La2Pd2O7 (Fd-3m) by HISS => calculated electronic band gap 2.89 eV
C2H6N10O2 (P-1), at 4 GPa by HSE06+D3(BJ) => calculated electronic band gap 4.32 eV
TaCu5 (C2/m) by HSE06 hybrid DFT => calculated electronic band gap 0.00 eV
SrFeBi2O6 (R3), spins parallel by HSE06 hybrid DFT => calculated electronic band gap 0.44 eV
Ca2NiO4 (I4/mmm), FM spin arrangement by DFT (PBEsol) => calculated electronic band gap 0.00 eV
La2Ni2O7 (Fd-3m) by HISS => calculated electronic band gap 1.79 eV
Ca2TiO4 (P4_122) by DFT (PBEsol) => calculated electronic band gap 3.22 eV
KH2PO3S (Cm) by PBE0@PBE => calculated electronic band gap 6.77 eV
La5InSe4 (I4/m) by HSE06 hybrid DFT => calculated electronic band gap 0.00 eV
TaTcIrAl (P42/mmc) by mBEEF => calculated electronic band gap 0.00 eV
YInHf2O7 (Imma) by v2-sregTM => calculated electronic band gap 1.46 eV
C34H30N4S2 (P-1), at 2 GPa by revM06 (remark: doubtful: the step to a band edge, which was taken from another method's bands, may not hold here) => calculated electronic band gap 1.83 eV
In3AsS3 (Cm), -1.5% (010) biaxial strain by vdW-DF-cx => calculated electronic band gap 0.35 eV
HfZrSnTe6 (P3m1), -0.8% biaxial strain in the (11-20) plane by HSE06 hybrid DFT => calculated electronic band gap 0.00 eV
InSb (indium(III) antimonide) (Cmcm), +1% (010) biaxial strain, out-of-plane dimension fixed by HSE06 hybrid DFT => calculated electronic band gap 0.00 eV; vs experiment: unstrained InSb (zinc blende, F-43m): band gap 0.17 eV (300 K, FTIR transmittance)
CaIn2Te4 (I422), -4.5% (001) biaxial strain by HSE06 hybrid DFT => calculated electronic band gap 1.17 eV